BaNNbO2 in #144; r²SCANh; computed minimum vertical gap between the valence and conduction bands: 3.05 eV; computed E_gap with SO coupling: 2.82 eV; density ρ: 6.49 g/cm^3; formation energy with respect to competing phases: -48 meV atom⁻¹; vs experimental value: BaNNbO2 (alloy, Pm-3m): band gap 1.8 eV (optical absorption edge)
luzonite Ga0.75Al0.25As; DFT (r2SCAN); computed minimum vertical gap between the valence and conduction bands: 1.30 eV; vs experimental value: Ga0.75Al0.25As (alloy, F-43m): band gap 1.81 eV (film, 300 K, direct, reflectivity)
lanthanum tantalate in #13; hybrid DFT (HSE06); computed minimum vertical gap between the valence and conduction bands: 5.83 eV; computed E_gap with SO coupling: 5.53 eV
TlAlTe2 in I-42d; HSE06+D3; computed minimum vertical gap between the valence and conduction bands: 2.33 eV; computed E_gap with SO coupling: 1.67 eV; density ρ: 6.13 g/cm^3; formation energy with respect to competing phases: 87 meV atom⁻¹